According to r²SCAN, Sr2AuSb (Fm-3m) (remark: without LO-TO splitting) has a highest optical phonon frequency at Γ of 119 cm^-1.

According to GGA-PBEsol, K6O2S (P-31m) has an elastic stiffness coefficient c33 of 21.07 GPa, an elastic stiffness coefficient c44 of 10.39 GPa, a VRH Poisson's ratio of 0.312, an isotropic aggregate V_P of 3.897 km/s, a transverse sound velocity v_t of the polycrystalline aggregate of 2.037 km/s and an elastic Debye temperature θ_D of 218.5 K.

According to GGA-PBEsol, ZrIrCoAl (F-43m) has a theoretical density of 10.41 g/cm^3, a mean nearest-neighbour (NN) spacing of 2.675 angstrom, a lattice constant a of 6.178 angstrom and an avg. NN distance at the Co site (8 neighbors) of 2.675 angstrom.

At the PET-MAD-S 1.6 (machine-learned potential) level, AlB2-type tantalum diboride shows a lowest Γ-point phonon frequency excluding acoustic modes (imaginary reported as negative) of 419.6 cm^-1.

According to MS1, diplatinum silicide (I4/mmm) has a calculated band gap E_g of 0.0 eV.

At the GGA-PBEsol level, LaPdIn3 (I4mm) shows a B_0 of 75 GPa.

At the N12-SX level, In2TaNbO8 (P2) (biaxial ε_∥ = +1.5%, (010) plane) shows a calculated band gap E_g of 5.0 eV.

According to GGA-PBEsol, Sc2S (P4/nmm) (biaxial ε_∥ = +1.5%, (100) plane) has a D(E) averaged from about 0.2 eV below to about 0.2 eV above E_F of 0.880 states/eV per atom, an E(ε) − E(0) of 3.358 meV/atom and a mean biaxial stress (tension positive) of 1.685 GPa.

At the MACE-MPA-0 (machine-learned potential) level, RhPtAl2 (Cmmm) (remark: without LO-TO splitting) shows a highest optical phonon frequency at Γ of 296 cm^-1.

At the rVV10 level, CV2 (P-3m1) (uniaxial strain ∥ [11-20]: +1.2%) shows a mean atomic volume of 11 Å3/atom. Experimentally, unstrained CV2 (Pbcn) has a volume of 10.99 Å³/atom (diffraction).

At the r²SCAN level, rhombohedral BiAlO3 (R3c) (+1.6% biaxial strain in the (11-20) plane) shows an E(ε) − E(0) of 4.672 meV/atom and a mean biaxial stress (tension positive) of 4.071 GPa.

According to HSE, niobium gallium carbide (R3m) has a calculated band gap E_g of 0.0 eV.

At the MACE-MPA-0 (machine-learned potential) level, TiMn2Ga (Fm-3m) (biaxial ε_∥ = -2.4%, (001) plane) shows a mean atomic volume of 13 Å3/atom.

At the RPA@r²SCAN level, B2 TiRe shows an enthalpy of formation of -0.3 eV per atom.

According to HSE, YSc2GaN4 (Pm) has an avg. NN distance at the Sc site (4 neighbors) of 2.132 angstrom.

At the r²SCAN+D3(BJ) level, ZrTi3Te8 (R-3m) shows a lattice constant a of 7.629 angstrom, a unit-cell edge length c of 20.70 angstrom, a theoretical density of 5.995 g/cm^3 and a mean nearest-neighbour (NN) spacing of 2.786 angstrom.

At the optPBE-vdW level, SrCaAu2As2 (Imm2) (remark: doubtful: the cell and its end members may not have kept one structure) shows an energy relative to the composition-weighted average of SrAuAs and CaAuAs in their P63/mmc forms of 8.264 meV/atom.

At the r²SCAN level, Mg2CdZnO4 (P-4m2) (+0.5% uniaxial strain along [001]) shows an E(ε) − E(0) of 0.049 meV/atom and a uniaxial stress (+ tensile, − compressive) of 0.248 GPa.

According to PBEsol+D3, pyrochlore lutetium stannate has a calculated band gap E_g of 2.8 eV.

According to r²SCAN, CaTiCu2Ge (I-4m2) has a basal-plane ρ_e-ph at room temperature of 54.84 μΩ-cm, a ρ_c (phonon-limited, 300 K) of 252.8 μΩ-cm, an e-ph coupling constant of 0.369 and an electronic mean free path at room temperature of 3.559 nm.

According to HSE, Sn5Te (C2/m) has a D(E) averaged from about 0.2 eV below to about 0.2 eV above E_F of 0.458 states/eV per atom.

At the TPSS level, Al6P5Sb (P3m1) (remark: doubtful: the gap is so narrow that the bands may be inverted) shows a harmonic mean of the directional hole effective masses of 0.285 m_0.

At the HSE level, CrW2 (C2/m) (with the lattice vectors of VW2) shows a calculated band gap E_g of 0.0 eV.

According to GGA-PBEsol, Na2BiSbSe4 (P2/m) has an enthalpy of formation of -0.7 eV per atom.

According to DD-r²SCANH+SOC, Ca3Sn2PbTe6 (C2/m) (+0.5% biaxial strain in the (001) plane) has a calculated band gap E_g of 0.2 eV.

According to RPA@r²SCAN, CuCoS2 (P21/m) has an enthalpy of formation of -0.4 eV per atom.

At the r²SCAN level, Fe2SnGe (P4/mmm) shows a D(E) averaged from about 0.2 eV below to about 0.2 eV above E_F of 0.354 states/eV per atom, a shear modulus (VRH average) of 47.83 GPa, a Hill Young's modulus E_H of 131.8 GPa, an elastic stiffness coefficient c11 of 242.8 GPa, an elastic stiffness coefficient c12 of 184.3 GPa and an elastic stiffness coefficient c13 of 113.2 GPa.

At the MACE-MPA-0 (machine-learned potential) level, CsNa2CeCl6 (R3) (remark: without LO-TO splitting) shows a highest optical phonon frequency at Γ of 228 cm^-1.

According to GGA-PBEsol, MnGe (P213) (at 10 GPa) has a net magnetization of 0.5 μB/atom. As measured, MnGe (B20, P213) at ambient pressure has a saturation moment per atom of 0.95 μB (in a saturating field, 5 K, approximate; field-induced technical saturation above about 13 T, helimagnet, magnetization curves).

According to GGA-PBEsol, SiGe (Amm2) has a theoretical density of 3.926 g/cm^3, a mean nearest-neighbour (NN) spacing of 2.390 angstrom, a lattice constant a of 3.922 angstrom, a unit-cell edge length b of 7.840 angstrom, a unit-cell edge length c of 11.08 angstrom and an avg. NN distance at the Ge site (4 neighbors) of 2.413 angstrom.

According to DD-r²SCANH, strontium metavanadate (C2/m) (P = 4 GPa) has a calculated band gap E_g of 4.5 eV.

At the r²SCAN level, Pd5Pt (P4/mmm) shows a mean atomic volume of 15 Å3/atom.